Computed values

HSE06 run on Y2VAs2O2 in #187, under an applied pressure of 2.5 GPa finished: net spin moment = 0.4 μ_B/atom
r2SCAN run on Ru4GeSi3 in R3 (remark: doubtful: the gap is so narrow that the bands may be inverted) finished: harmonic mean of the directional hole effective masses = 1.415 m₀
r2SCAN run on sodium lithium antimonide (NaLi2Sb) in #225 finished: enthalpy of formation = -0.7 eV per atom
PBE run on lanthanum platinum boride (LaPt3B) in #221, under an applied pressure of 4 GPa finished: calculated electronic band gap = 0.0 eV
r2SCAN run on ruthenium iridium oxide (Ru3IrO8) in #65, +2% (010) biaxial strain finished: calculated electronic band gap = 0.0 eV
rev-vdW-DF2 run on hafnium tantalum niobium oxide (HfTa2NbO8) in #44, ε_[010] = -3%, uniaxial finished: density of states N(E) averaged over approximately EF ± 0.4 eV = 0.368 states/eV per atom
PET-OMat-S (machine-learned potential) run on Ga5AlN6 in Pm finished: shear modulus (VRH average) = 109.1 GPa, E_Hill = 269.8 GPa
PBE run on barium bismuth tantalum oxide (Ba2BiTaO6) in #148, -2% (0001) biaxial strain finished: lattice constant a = 6.031 angstrom, unit-cell edge length c = 15.20 angstrom, density = 7.914 g cm⁻³, average distance from each atom to its closest neighbor = 2.181 angstrom, shortest Ta–neighbor distance in the first coordination shell = 2.004 angstrom, largest Ta–ligand distance in the first coordination shell = 2.004 angstrom
HSE03 run on BaSrHf2O6 in Fm-3m, on the lattice of BaSrTi2O6 finished: calculated direct gap Eg,dir = 5.177 eV
r2SCAN+D3(BJ) run on BrF3 in Cmc21, +1% uniaxial strain along [001] finished: calculated direct gap Eg,dir = 2.913 eV
PBEsol run on antiperovskite Ca3SnO in #221 finished: mean atomic volume = 22 Å^3/atom [experiment: volume = 22.59 Å³/atom (diffraction)]
LDA run on In3As2Sb in #119 (remark: without LO-TO splitting) finished: highest phonon wavenumber at q = 0 (without LO–TO splitting) = 211 cm^-1